When Sr2ZnN2 (I4/mmm) (in the Ca2ZnN2 lattice) is calculated with PBEsol, the mean NN distance is 2.066 Å and the average distance from the Sr site to its 5 nearest neighbors is 2.510 Å.
In experiments on LuPO4 (I41/amd), the shear modulus is 73.3 GPa (Hill average of elastic constants measured by Brillouin scattering), the Young's modulus is 192.1 GPa (Hill average of elastic constants measured by Brillouin scattering), the C11 is 320 GPa (Brillouin scattering), the C12 is 36 GPa (Brillouin scattering) and the C13 is 115 GPa (Brillouin scattering). We ran PBEsol on zircon-type LuPO4 (I41/amd) and found that its hole conductivity effective mass (directional harmonic mean) is 2.981 m₀, its Voigt–Reuss–Hill shear modulus is 72.14 GPa, its isotropic Young's modulus in the Voigt–Reuss–Hill (VRH) scheme is 187.7 GPa, its c11 is 294.4 GPa, its c12 is 33.21 GPa and its c13 is 104.2 GPa.
We ran TPSS on TiH2 (P42/mnm) and found that its density of states within about 0.2 eV of the Fermi energy is 0.332 states/eV per atom.
We ran AM05 on ordered In0.5Al0.5N (P3m1) (+0.8% equibiaxial strain in (0001)) and found that its strain-induced change in total energy is 1.544 meV/atom and its mean in-plane stress σ∥ (positive = tensile) is 2.329 GPa.